Computed values

LDA run on ThOSe in #129 finished: computed minimum vertical gap between the valence and conduction bands = 0.54 eV; vs experiment: band gap 1.65 eV (single crystal, single-crystal optical absorption)
HSEsol run on α-MnS finished: computed minimum vertical gap between the valence and conduction bands = 3.34 eV
DD-r2SCANH with spin-orbit coupling run on Ba3Zr2S7 in #136, geometry optimized at the r²SCAN+rVV10 level finished: computed minimum vertical gap between the valence and conduction bands = 1.95 eV; vs experiment: band gap 1.28 eV (single crystal, 295 K, photoluminescence peak)
HSE06 run on lorandite (TlAsS2) finished: computed minimum vertical gap between the valence and conduction bands = 2.52 eV; vs experiment: band gap 1.8 eV (lorandite)
G0W0@HSE06 run on CoBr2 in P-3m1, on the r2SCAN+U+rVV10 structure finished: computed minimum vertical gap between the valence and conduction bands = 4.94 eV; vs experiment: CoBr2 (P-3m1): band gap 3.0 eV (film, 1 layer, scanning tunnelling spectroscopy)
DD-RSH-CAM with spin-orbit coupling run on AsSeI in P21/c, on the r2SCAN+rVV10 structure finished: computed minimum vertical gap between the valence and conduction bands = 2.20 eV
HSE06+D3 run on bertrandite (Be4Si2O7(OH)2) finished: computed minimum vertical gap between the valence and conduction bands = 8.21 eV
B3LYP run on rock-salt RbBr, geometry optimized at the r²SCAN+rVV10 level finished: computed minimum vertical gap between the valence and conduction bands = 5.83 eV; vs experiment: band gap 7.2 eV
PBE0 run on PbCrO4 in P21/c, on the r2SCAN structure finished: computed minimum vertical gap between the valence and conduction bands = 3.65 eV; vs experiment: optical gap 2.3 eV (at room temperature, by optical absorption, on a natural crystal)
G0W0@r2SCAN, plus r2SCAN's shift by spin-orbit coupling run on SbTeI in C2/m, on the r2SCAN+rVV10 structure finished: computed minimum vertical gap between the valence and conduction bands = 1.60 eV
r2SCAN0 run on zinc-blende AlP in F-43m finished: computed minimum vertical gap between the valence and conduction bands = 5.29 eV; vs experiment: smallest direct gap 3.62 eV (zincblende, 298 K)
revPBE+D3 run on half-Heusler DyNiSb (remark: 4f levels left out) finished: computed minimum vertical gap between the valence and conduction bands = 1.29 eV